## B₂NP (No. 160), neutral V_B (next to 3 N and 1 P), 28 atoms per supercell, pure elements as reference
WC results
remark: doubtful: it includes the strain energy of another functional's geometry
formation energy E_f: 1.0 eV

## orthorhombic Ba2SiO4 (Pnma), N substituting for O (3-fold site), 1 in 16
PBEsol results
computed widest band gap in the vicinity of the Fermi level: 3.330 eV
computed occupied-unoccupied gap: 0.179 eV

## Bi₄Se₄IBr₃ (No. 6)
PET-OMAD-S (machine-learned potential) results
Debye temperature ΘD from the average sound velocity: 99.72 K

## Co₄CuAg₃ (No. 187)
LDA results
D_calc: 10.26 g/cm³
mean distance to the closest neighbouring atom: 2.531 Å
lattice constant a: 5.192 Å
c: 4.320 Å
mean bond length at the Ag site for 12-fold coordination: 2.622 Å
mean bond length at the Cu site for 12-fold coordination: 2.587 Å

## TiNbSi₄ (No. 22), (110)-oriented surface, d_slab = 4.1 Å
PBEsol results
surface energy: 2.2 J/m^2

## CaS (R-3m), P substituting for S, under +1.2% of biaxial strain in the (111) plane, 1 in 16
PBE results
total spin magnetic moment of the cell: 0.996 μB
largest atomic spin magnetic moment: 0.291 μB

## HfTiZr₂O₈ (No. 42), F_O (4-fold site), 1 out of 16
r2SCAN results
lattice constant a: 7.361 Å
lattice constant b: 6.930 Å
c: 10.42 Å
⟨dNN⟩ at the dopant site: 2.035 Å
ΔV_atom/V_atom: 0.519 %

## rock-salt rubidium bromide (No. 225), (001)-oriented surface, d_slab = 6.8 Å
PBE results
ionization potential (IP): 5.8 eV

## CoNiGe₂ (No. 26), (010)-oriented surface, d_slab = 5.9 Å
PET-OMAD-S (machine-learned potential) results
surface energy: 2.1 J/m^2

## silver gallium telluride (AgGaTe₂) (No. 122), (110)-oriented surface, d_slab = 11.1 Å
r2SCAN+D3(BJ) results
computed band gap: 1.6 eV
lab value: bulk AgGaTe2 (I-42d): band gap = 1.32 eV

## In2S3 (R-3c)
LDA results
mean atomic volume: 21 Å3/atom
lab value: volume = 21.83 Å³/atom (diffraction)

## zinc-blende SiGe (F-43m), (110) surface, 7.9 Å film, hydrogen-capped
PBE results
slab thickness between the outermost non-H nuclei: 5.884 Å
d_min (non-H atoms only): 2.410 Å

## Ag₂MgC₂O₆ (No. 2)
PBEsol results
remark: doubtful
hole eff. mass (directional harmonic avg.): 4.348 m_e

## MgCdZnO₃ (No. 11), (100)-oriented surface, d_slab = 11.0 Å
SevenNet-l3i5+D3(BJ) (machine-learned potential) results
surface energy: 2.0 J/m^2

## alpha-copper indium diselenide, (110)-oriented surface, d_slab = 10.2 Å
HSE06 results
ionization potential (IP): 5.6 eV
lab value: CuInSe2 (I-42d): ionisation energy = 5.65 eV (single crystal, (011) face, photoelectron spectroscopy)

## Li₂NbBiO₆ (No. 148), (112̄0)-oriented surface, d_slab = 5.2 Å
PBEsol results
electron affinity (EA): 5.6 eV

## PbMoO4 (C2/c), neutral Mo vacancy, 24-atom cell, from the pure elements
PBEsol results
remark: doubtful
formation energy E_f: 13.2 eV

## Ge₂SiC (No. 25), Al_C, 1 out of 8
PBEsol results
near-Fermi-level density of states (DOS, window half-width ≈ 0.4 eV): 0.187 states/eV per atom

## TaMoCo₆ (No. 123), neutral V_Co (next to 8 Co and 4 Mo), 32 atoms per supercell, pure elements as reference
r2SCAN+rVV10 results
remark: doubtful: it includes the strain energy of another functional's geometry
formation energy E_f: 2.4 eV

## silicon carbide (SiC) (No. 194), (101̄0)-oriented surface, d_slab = 12.4 Å
PBEsol results
near-Fermi-level density of states (DOS, window half-width ≈ 0.2 eV): 0.365 states/eV per atom

## CaYAsS (No. 123)
SevenNet-l3i5 (machine-learned potential) results
formation energy from the elements: -1.8 eV/atom

## α-cristobalite silicon dioxide (No. 92), neutral Cuᵢ, 24 atoms/cell
PBEsol results
maximum displacement of a host atom from its unrelaxed position: 0.056 Å

## LiCo₂GaO₄ (No. 12), (010)-oriented surface, d_slab = 5.7 Å
PBEsol results
near-Fermi-level density of states (DOS, window half-width ≈ 0.2 eV): 0.767 states/eV per atom

## Ta2Nb3Mo (P-3m1)
PBE results
near-Fermi-level density of states (DOS, window half-width ≈ 0.4 eV): 1.058 states/eV per atom

## Fe₃Ni₂ (No. 12)
LDA results
magnetization M: 1.8 Bohr magnetons per atom
lab value: Fe0.6Ni0.4 (alloy, Fm-3m): saturation moment per atom = 1.8 μB (experimental value quoted from Swartzendruber et al.)

## wurtzite aluminum arsenide, (101̄0)-oriented surface, d_slab = 17.4 Å
WC results
remark: doubtful: it includes the strain energy of another functional's geometry
surface energy: 0.7 J/m^2

## PtPdSi (No. 157), neutral V_Si (next to 6 Pd and 3 Pt), 27 atoms/cell
PBE results
mean outward relaxation of the nearest neighbours around the defect: 0.013 Å
maximum displacement of a host atom from its unrelaxed position: 0.154 Å

## strontium magnesium fluoride (SrMgF₄) (No. 123)
PBE+D3(BJ) results
mean atomic volume: 14 Å3/atom
lab value: SrMgF4 (P21): volume = 13.20 Å³/atom (150 K, diffraction)

## K2Ga3 (I4/mmm)
vdW-DF-cx results
formation energy from the elements: -0.2 eV/atom

## grattarolaite (Fe₃PO₇) (No. 160), F_O (1-fold site), 1 out of 21
PBEsol results
remark: not the ground state
total spin magnetic moment of the cell: 44 μB
largest atomic spin magnetic moment: 4.013 μB

## B20 ruthenium monosilicide
PET-MAD-S 1.6 (machine-learned potential) results
mean atomic volume: 13 Å3/atom

## chalcopyrite magnesium silicon phosphide, neutral V_P, 32 atoms per supercell, pure elements as reference
PET-OMat-S+D3(BJ) (machine-learned potential) results
formation energy E_f: 2.7 eV